{"formula": "ScGaO3", "sg": "C2/m", "case": "+1.2% biaxial strain in the (010) plane", "xc": "GGA-PBE", "calculated band gap [eV]": 3.27}
{"formula": "Cs2TlMnH6", "sg": "Fm-3m, #225", "xc": "MS2", "net magnetic moment [μB per atom]": 0.40}
{"formula": "SnSiO4", "sg": "P-3m1", "xc": "SCAN", "mean electron effective mass [electron masses]": 0.49}
{"formula": "hcp copper", "case": "+2% biaxial strain in (0001), no Poisson relaxation", "xc": "EAM (force field)", "lowest optical phonon at the zone centre (negative if imaginary) [cm⁻¹]": 110.3}
{"formula": "normal spinel manganese gallate", "xc": "DFT-LDA", "largest spin moment on one atom [μB]": 4.114, "experimental value": "ordered moment = 3.6 μB (spinel, for Mn, Mn2+ on tetrahedral A sites, neutron diffraction)"}
{"formula": "wurtzite indium phosphide", "case": "uniaxial [1-100] strain of +0.8%", "xc": "GFN1-xTB (tight binding)", "remark": "without LO-TO splitting", "highest zone-center phonon frequency [cm⁻¹]": 335, "experimental value": "InP (F-43m): highest zone-centre phonon = 304 cm⁻¹ (at room temperature, by Raman scattering, on a single crystal)"}
{"formula": "HfGeSiO6", "sg": "P2, #3", "xc": "SCAN", "mean electron effective mass [electron masses]": 0.61}
{"formula": "zinc-blende GaSb", "sg": "F-43m", "xc": "SevenNet-0 (machine-learned potential)", "shear modulus (Hill average) [GPa]": 16.15, "Young's modulus (Hill average) [GPa]": 42.86, "elastic constant C11 [GPa]": 58.64, "elastic constant C12 [GPa]": 32.54, "elastic constant C44 [GPa]": 18.62, "Poisson's ratio (Hill average)": 0.327, "experimental value": "shear modulus = 35.4 GPa (zincblende, isotropic polycrystal average), Young's modulus = 76 GPa (sphalerite), C11 = 88.39 GPa (298 K, ultrasonic wave velocities), C12 = 40.33 GPa (cubic, single crystal, 298 K), C44 = 44.8 GPa (302 K, ultrasonic pulse-echo), Poisson's ratio = 0.3 (sphalerite)"}